Simulation summary

According to EAM (force field), Ag₂Ni₅ [C2/m] has a wavenumber of the lowest-lying optical phonon at the Brillouin zone centre (negative if imaginary) of 75.01 1/cm.
According to PBEsol, a (010)-oriented InSc₃YN₅ surface [Imm2] (9.2 Å film) has an E_vac − E_VBM of 3.80 eV.
According to GFN1-xTB (tight binding), V_Pd (q = 0) in Pd [Fm-3m] (27-atom cell, from the pure elements) has an E_form of 0.88 eV. Experiment gives Pd (Fm-3m) a vacancy formation energy of 1.85 eV (by positron annihilation).
According to PBEsol, FeLiCs₄Br₈ [P4/mmm] has a unit-cell parameter a of 7.972 Å and a c of 9.382 Å.
According to PET-OMat-S (machine-learned potential), C54 TiGe₂ [Fddd] has an average volume per atom of 16.2 A^3/atom. Measurements on TiGe2 (Fddd) find a volume of 15.97 Å³/atom (diffraction).
According to LDA, a (11-20)-oriented Cd₂AsCl surface [P3m1] (9.0 Å film) has a theoretical direct band gap of 0.657 eV.
According to RPBE, BaSiGe [I4₁md] has a density of states within about 0.4 eV of the Fermi energy of 0.347 states/eV per atom.
At the PBEsol level, Ga₂Li₃ [R-3m] shows a density of states within about 0.2 eV of the Fermi energy of 0.184 states/eV per atom.
At the r2SCAN level, the (010) surface of Mg2SnS3 [Immm] (11.0 Å film) shows an electron affinity of 2.43 eV.
According to r2SCAN, a (110)-oriented AlCuRhNi surface [Pmm2] (4.3 Å film) (remark: doubtful: it includes the strain energy of another functional's geometry) has a surface energy γ of 1.54 J/m2.
At the PBE level, a (11-20)-oriented Al₄PAs₂Sb surface [R3m] (6.1 Å film) shows a surface energy γ of 0.67 J/m2.
According to PBE+D3(BJ), Ga substituting for Zn (site 1 of 3) in Cd3Zn3S5Te [P3m1] (1 in 9) (remark: doubtful: it includes the strain energy of another functional's geometry) has an energy of substitution of 1.14 eV.
At the rev-vdW-DF2 level, a (001)-oriented B1 ZrN surface (4.6 Å film) shows a work function of 3.07 eV. In experiments on ZrN (Fm-3m), the work function is 3.9 eV.
At the r2SCAN level, V_Ge (q = 0) (site 10 of 15) in ordered Ge₀.₉₃₇₅Si₀.₀₆₂₅ [P3m1] (48-atom cell) (remark: doubtful) shows a cell spin magnetic moment of 0.367 μB and a largest local spin magnetic moment μ_spin of 0.041 μB.
According to PBEsol, a (11-20)-oriented NiMnTe₂ surface [R-3m] (5.7 Å film) has a density of states within about 0.2 eV of the Fermi energy of 0.515 states/eV per atom, a spin polarisation near the Fermi level of 11.87 % and a largest local spin magnetic moment μ_spin of 3.979 μB.
At the PET-OMat-S (machine-learned potential) level, a (110)-oriented WGeSi surface [I4mm] (13.9 Å film) shows a surface energy γ of 1.69 J/m2.